Q: What does HISS give for scandium(III) sulfide (space group Pnma, No. 62)?
A: The V/N is 18.5 Å^3/atom.

Q: What does DFT (PBEsol) give for Au2In2PdSb (space group R3m)?
A: The V/N is 22.1 Å^3/atom.

Task: estimate the DFT (r2SCAN) result for MgGeSbAsO8 (space group Cm).
Answer: V/N 11.8 Å^3/atom

Q: What does PET-OMat-S (machine-learned potential) give for As4Hf3 (space group I-43d, No. 220)?
A: The V/N is 19.3 Å^3/atom.

Q: What does hybrid DFT (HSE06) give for Cd3K6O (space group C2/m, No. 12)?
A: The V/N is 40.6 Å^3/atom.

Task: estimate the GFN1-xTB (tight binding) result for Ge9Si (space group Cm, No. 8).
Answer: V/N 24.1 Å^3/atom

Task: estimate the DFT (r2SCAN) result for Cs2MgPbS2Se2 (space group C2, No. 5).
Answer: V/N 32.5 Å^3/atom

Q: What does DFT (PBEsol) give for Ta3Tl (space group P4/mmm)?
A: The V/N is 18.6 Å^3/atom.

Q: What does WC give for AgLaMg4 (space group P4/mmm, No. 123)?
A: The V/N is 23.1 Å^3/atom.

Task: estimate the MACE-MPA-0 (machine-learned potential) result for LiMg2Se4Tl (space group Cm, No. 8).
Answer: V/N 27.9 Å^3/atom

Q: What does r2SCAN+SOC give for CdCu4Sc (space group F-43m, No. 216) (-1.2% biaxial strain in the (110) plane)?
A: The V/N is 14.0 Å^3/atom.

Task: estimate the r2SCAN+rVV10 result for delafossite silver aluminate (space group R-3m, No. 166) (at 12 GPa).
Answer: V/N 10.3 Å^3/atom
Experimentally, AgAlO2 (P63/mmc) at ambient pressure has a volume of 11.09 Å³/atom (diffraction).

Task: estimate the MS-PBEl result for Al2GaN3 (space group P3m1, No. 156) (+2% biaxial strain in the (0001) plane).
Answer: V/N 11.2 Å^3/atom

Task: estimate the DFT (r2SCAN) result for diindium pentatelluride (space group I4/m, No. 87).
Answer: V/N 36.1 Å^3/atom
In experiments on In2Te5 (C2/c), the volume is 35.19 Å³/atom (diffraction).

Task: estimate the rev-vdW-DF2 result for InTa3 (space group P4/mmm, No. 123).
Answer: V/N 18.8 Å^3/atom

Task: estimate the r2SCAN-L result for AgCs5I4 (space group I4/mmm, No. 139).
Answer: V/N 57.4 Å^3/atom

Task: estimate the DFT (r2SCAN) result for BaCu3In (space group I4mm, No. 107).
Answer: V/N 21.4 Å^3/atom

Q: What does r2SCAN+D3(BJ) give for MgScGa6 (space group P4/mmm)?
A: The V/N is 16.9 Å^3/atom.

Q: What does vdW-DF3-opt1 give for Ga3La2Sc (space group P4/mmm, No. 123)?
A: The V/N is 23.1 Å^3/atom.

Task: estimate the PBEsol+U result for lead metaantimonate (space group C2/m, No. 12).
Answer: V/N 15.6 Å^3/atom
In the lab, PbSb2O6 (P-31m) shows a volume of 14.54 Å³/atom (diffraction).

Q: What does MACE-MPA-0 (machine-learned potential) give for LaSiZn (space group Imma, No. 74)?
A: The V/N is 22.6 Å^3/atom.

Task: estimate the DFT (PBEsol) result for IrRu (space group P4/mmm, No. 123).
Answer: V/N 13.7 Å^3/atom

Q: What does DFT (PBEsol) give for Al2MoTi (space group P4/mmm, No. 123)?
A: The V/N is 15.2 Å^3/atom.

Task: estimate the DFT (LDA) result for Nowotny–Juza lithium zinc phosphide.
Answer: V/N 14.7 Å^3/atom
In experiments on it, the volume is 16.08 Å³/atom (diffraction).